First-principles data

[Boltzmann equation in PET-MAD, on a structure that the potential relaxed and DFT didn't] K2Mg4GeAs2 in I4/mmm, no. 139, temperature: 300: MLIP-BTE fraction of phonon thermal conductivity arising from intermode tunneling at 300 K = 4.42 %, relative weight of the four-phonon channel in the scattering of phonons that carry heat, from MLIP-based Boltzmann transport at 300 K = 11.3 %, phonon mean free path at 50% cumulative lattice thermal conductivity at 300 K (BTE, machine-learning potential) = 19.3 nm, κph(300 K) along a from Boltzmann transport with a machine-learned force field = 5.80 W m⁻¹ K⁻¹, κL along b at 300 K (BTE, MLIP) = 5.80 W m⁻¹ K⁻¹, κph ∥ c (300 K, BTE, ML potential) = 1.64 W m⁻¹ K⁻¹
[Boltzmann equation in PET-MAD, on a structure that the potential relaxed and DFT didn't] magnesium antimonide (Mg3Sb2) in P-3m1, no. 164, temperature: 300: MLIP-BTE fraction of phonon thermal conductivity arising from intermode tunneling at 300 K = 9.76 %, relative weight of the four-phonon channel in the scattering of phonons that carry heat, from MLIP-based Boltzmann transport at 300 K = 13.2 %, phonon mean free path at 50% cumulative lattice thermal conductivity at 300 K (BTE, machine-learning potential) = 7.7 nm, κph(300 K) along a from Boltzmann transport with a machine-learned force field = 1.28 W m⁻¹ K⁻¹, κL along b at 300 K (BTE, MLIP) = 1.28 W m⁻¹ K⁻¹, κph ∥ c (300 K, BTE, ML potential) = 1.52 W m⁻¹ K⁻¹; vs lab value: thermal conductivity 1.55 W/(m K) (single crystal, in the basal plane, steady state below 300 K), thermal conductivity 1.4 W/(m K) (300 K, lattice part, p-type, approximate)
[Boltzmann equation in PET-MAD, on a structure that the potential relaxed and DFT didn't] Rb3NaCaW3O12 in Ia-3, no. 206, temperature: 300: MLIP-BTE fraction of phonon thermal conductivity arising from intermode tunneling at 300 K = 44.00 %, relative weight of the four-phonon channel in the scattering of phonons that carry heat, from MLIP-based Boltzmann transport at 300 K = 9.0 %, phonon mean free path at 50% cumulative lattice thermal conductivity at 300 K (BTE, machine-learning potential) = 6.4 nm, κph(300 K) along a from Boltzmann transport with a machine-learned force field = 0.89 W m⁻¹ K⁻¹, κL along b at 300 K (BTE, MLIP) = 0.89 W m⁻¹ K⁻¹, κph ∥ c (300 K, BTE, ML potential) = 0.89 W m⁻¹ K⁻¹
[Boltzmann equation in PET-MAD, on a structure that the potential relaxed and DFT didn't] lanthanum disilicate (La2Si2O7) in P21/c, no. 14, temperature: 300: MLIP-BTE fraction of phonon thermal conductivity arising from intermode tunneling at 300 K = 40.89 %, relative weight of the four-phonon channel in the scattering of phonons that carry heat, from MLIP-based Boltzmann transport at 300 K = 12.4 %, phonon mean free path at 50% cumulative lattice thermal conductivity at 300 K (BTE, machine-learning potential) = 5.4 nm, κph(300 K) along a from Boltzmann transport with a machine-learned force field = 0.94 W m⁻¹ K⁻¹, κL along b at 300 K (BTE, MLIP) = 1.06 W m⁻¹ K⁻¹, κph ∥ c (300 K, BTE, ML potential) = 1.29 W m⁻¹ K⁻¹
[Boltzmann equation in PET-MAD, on a structure that the potential relaxed and DFT didn't] KScS2 in R-3m, no. 166, temperature: 300: MLIP-BTE fraction of phonon thermal conductivity arising from intermode tunneling at 300 K = 2.25 %, relative weight of the four-phonon channel in the scattering of phonons that carry heat, from MLIP-based Boltzmann transport at 300 K = 8.8 %, phonon mean free path at 50% cumulative lattice thermal conductivity at 300 K (BTE, machine-learning potential) = 12.4 nm, κph(300 K) along a from Boltzmann transport with a machine-learned force field = 6.97 W m⁻¹ K⁻¹, κL along b at 300 K (BTE, MLIP) = 6.97 W m⁻¹ K⁻¹, κph ∥ c (300 K, BTE, ML potential) = 3.91 W m⁻¹ K⁻¹
[Boltzmann equation in PET-MAD, on a structure that the potential relaxed and DFT didn't] KScC2N4 in Pbcn, temperature: 300: MLIP-BTE fraction of phonon thermal conductivity arising from intermode tunneling at 300 K = 29.08 %, relative weight of the four-phonon channel in the scattering of phonons that carry heat, from MLIP-based Boltzmann transport at 300 K = 32.2 %, phonon mean free path at 50% cumulative lattice thermal conductivity at 300 K (BTE, machine-learning potential) = 4.0 nm, κph(300 K) along a from Boltzmann transport with a machine-learned force field = 1.52 W m⁻¹ K⁻¹, κL along b at 300 K (BTE, MLIP) = 1.63 W m⁻¹ K⁻¹, κph ∥ c (300 K, BTE, ML potential) = 2.09 W m⁻¹ K⁻¹
[Boltzmann equation in PET-MAD, on a structure that the potential relaxed and DFT didn't] Zn2SnAs2Se in I-4m2, no. 119, temperature: 300: MLIP-BTE fraction of phonon thermal conductivity arising from intermode tunneling at 300 K = 0.55 %, relative weight of the four-phonon channel in the scattering of phonons that carry heat, from MLIP-based Boltzmann transport at 300 K = 10.4 %, phonon mean free path at 50% cumulative lattice thermal conductivity at 300 K (BTE, machine-learning potential) = 166.6 nm, κph(300 K) along a from Boltzmann transport with a machine-learned force field = 16.62 W m⁻¹ K⁻¹, κL along b at 300 K (BTE, MLIP) = 16.62 W m⁻¹ K⁻¹, κph ∥ c (300 K, BTE, ML potential) = 11.19 W m⁻¹ K⁻¹
[Boltzmann equation in PET-MAD, on a structure that the potential relaxed and DFT didn't] MgNb6O16 in P1, no. 1, temperature: 300: MLIP-BTE fraction of phonon thermal conductivity arising from intermode tunneling at 300 K = 23.71 %, relative weight of the four-phonon channel in the scattering of phonons that carry heat, from MLIP-based Boltzmann transport at 300 K = 6.0 %, phonon mean free path at 50% cumulative lattice thermal conductivity at 300 K (BTE, machine-learning potential) = 12.1 nm, κph(300 K) along a from Boltzmann transport with a machine-learned force field = 4.04 W m⁻¹ K⁻¹, κL along b at 300 K (BTE, MLIP) = 4.02 W m⁻¹ K⁻¹, κph ∥ c (300 K, BTE, ML potential) = 3.27 W m⁻¹ K⁻¹
[Boltzmann equation in PET-MAD, on a structure that the potential relaxed and DFT didn't] Na4Tl4Al6Si6O24BrF in P23, no. 195, temperature: 300: MLIP-BTE fraction of phonon thermal conductivity arising from intermode tunneling at 300 K = 62.06 %, relative weight of the four-phonon channel in the scattering of phonons that carry heat, from MLIP-based Boltzmann transport at 300 K = 12.1 %, phonon mean free path at 50% cumulative lattice thermal conductivity at 300 K (BTE, machine-learning potential) = 1.3 nm, κph(300 K) along a from Boltzmann transport with a machine-learned force field = 1.01 W m⁻¹ K⁻¹, κL along b at 300 K (BTE, MLIP) = 1.01 W m⁻¹ K⁻¹, κph ∥ c (300 K, BTE, ML potential) = 1.01 W m⁻¹ K⁻¹
[Boltzmann equation in PET-MAD, on a structure that the potential relaxed and DFT didn't] CsRb2Ag2GaSeS3 in P21/c, temperature: 300: MLIP-BTE fraction of phonon thermal conductivity arising from intermode tunneling at 300 K = 52.02 %, relative weight of the four-phonon channel in the scattering of phonons that carry heat, from MLIP-based Boltzmann transport at 300 K = 17.8 %, phonon mean free path at 50% cumulative lattice thermal conductivity at 300 K (BTE, machine-learning potential) = 3.1 nm, κph(300 K) along a from Boltzmann transport with a machine-learned force field = 0.29 W m⁻¹ K⁻¹, κL along b at 300 K (BTE, MLIP) = 0.30 W m⁻¹ K⁻¹, κph ∥ c (300 K, BTE, ML potential) = 0.21 W m⁻¹ K⁻¹
[Boltzmann equation in PET-MAD, on a structure that the potential relaxed and DFT didn't] HgCdSn2P4 in I-4, temperature: 300: MLIP-BTE fraction of phonon thermal conductivity arising from intermode tunneling at 300 K = 0.95 %, relative weight of the four-phonon channel in the scattering of phonons that carry heat, from MLIP-based Boltzmann transport at 300 K = 19.5 %, phonon mean free path at 50% cumulative lattice thermal conductivity at 300 K (BTE, machine-learning potential) = 145.3 nm, κph(300 K) along a from Boltzmann transport with a machine-learned force field = 5.92 W m⁻¹ K⁻¹, κL along b at 300 K (BTE, MLIP) = 5.92 W m⁻¹ K⁻¹, κph ∥ c (300 K, BTE, ML potential) = 5.65 W m⁻¹ K⁻¹
[Boltzmann equation in PET-MAD, on a structure that the potential relaxed and DFT didn't] PbHfO4 in Cmmm, no. 65, temperature: 300: MLIP-BTE fraction of phonon thermal conductivity arising from intermode tunneling at 300 K = 1.33 %, relative weight of the four-phonon channel in the scattering of phonons that carry heat, from MLIP-based Boltzmann transport at 300 K = 5.1 %, phonon mean free path at 50% cumulative lattice thermal conductivity at 300 K (BTE, machine-learning potential) = 40.5 nm, κph(300 K) along a from Boltzmann transport with a machine-learned force field = 17.98 W m⁻¹ K⁻¹, κL along b at 300 K (BTE, MLIP) = 15.16 W m⁻¹ K⁻¹, κph ∥ c (300 K, BTE, ML potential) = 25.15 W m⁻¹ K⁻¹